{"compound": "Na2Ge2Se5", "space_group": "Cmcm", "system": "-2.4% uniaxial strain along [010]", "method": "HSE06", "calculated min. direct gap [eV]": 2.642}
{"compound": "ordered LaAl0.5Ga0.5O3", "space_group": "R-3", "system": "P = 20 GPa", "method": "PBE", "relative volume variation [%]": -9.054}
{"compound": "C3Ge4Si7", "space_group": "Imm2", "system": "P = 5 GPa", "method": "GFN1-xTB (tight binding)", "calculated band gap [eV]": 0.00}
{"compound": "CoNiRuSi6", "space_group": "Imm2", "method": "PBEsol", "unit-cell edge length a [Å]": 3.785, "unit-cell parameter b [Å]": 5.557, "unit-cell edge length c [Å]": 11.50, "theoretical density [g/cm3]": 5.315, "mean distance to the closest neighbouring atom [Å]": 2.324}
{"compound": "Bi3Se4", "system": "2D slab", "method": "LDA", "unit-cell edge length a [Å]": 4.252, "mean distance to the closest neighbouring atom [Å]": 2.874, "vertical height h between the lowest and highest atoms [Å]": 9.887}
{"compound": "ordered CaBr1.5Cl0.5", "space_group": "Pm", "system": "uniaxial ε_[001] = +2.4%, ε_⊥ = 0", "method": "HSE06@PBE", "calculated min. direct gap [eV]": 5.924}
{"compound": "ordered PtNiGe0.5Si1.5", "space_group": "Pm", "method": "PBE", "formation energy from the elements [eV per atom]": -0.54}
{"compound": "Ca2O6SnZr", "space_group": "P4/mmm", "method": "PBEsol", "CBM effective mass [mₑ]": 0.33}
{"compound": "3C-SiC", "space_group": "F-43m", "system": "+1% biaxial strain in the (001) plane", "method": "GW (G0W0@LDA)", "calculated min. direct gap [eV]": 5.660, "measured": "unstrained SiC (cubic, F-43m): smallest direct gap 6.0 eV (300 K)"}
{"compound": "CuLaS2", "space_group": "P21/c", "system": "under uniaxial strain of +1% in the [010] direction", "method": "SevenNet-0 (machine-learned potential)", "E_strain [meV per atom]": 0.477, "σ (uniaxial, tension positive) [GPa]": 0.723}
{"compound": "WTiSi2", "space_group": "Pm", "system": "+0.8% uniaxial strain along [100]", "method": "PET-MAD-S 1.6 (machine-learned potential)", "remark": "doubtful: it relaxed to a cell whose proportions differ from the given one's by over 8%", "E_strain [meV per atom]": 0.892, "σ (uniaxial, tension positive) [GPa]": 2.496}
{"compound": "NbO7ScSr3", "space_group": "I4mm", "method": "PBE+rVV10L", "remark": "doubtful: it includes the strain energy of another functional's geometry", "formation energy from the elements [eV per atom]": -3.04}
{"compound": "Ge4SSe3", "space_group": "Cc", "method": "GLLB-SC", "harmonic mean of the directional hole effective masses [mₑ]": 0.791}
{"compound": "SSeW", "space_group": "R3m", "method": "PBE+D3(BJ)", "lowest zone-center optical phonon frequency (negative if imaginary) [cm⁻¹]": 201.7}
{"compound": "BeCd4Se2Te3", "space_group": "Imm2", "method": "PET-OMAD-S (machine-learned potential)", "arithmetic mean of the Voigt and Reuss shear moduli [GPa]": 16.68, "isotropic Young's modulus in the Voigt–Reuss–Hill (VRH) scheme [GPa]": 44.78, "Poisson's ratio (Voigt–Reuss–Hill average)": 0.343, "longitudinal sound speed in the polycrystalline material [km/s]": 3.499, "polycrystalline shear wave velocity [km/s]": 1.712, "θ_D from elastic constants [K]": 186.0}
{"compound": "copper manganese tin sulfide", "space_group": "I-42m", "system": "in the Cu2MnSnSe4 lattice", "method": "optB86b-vdW", "magnetic moment [μB/atom]": 0.62, "measured": "unstrained Cu2MnSnS4 (I-42m): saturation moment per atom 0.5875 μB (in a saturating field, 1.4 K, vibrating-sample magnetometry)"}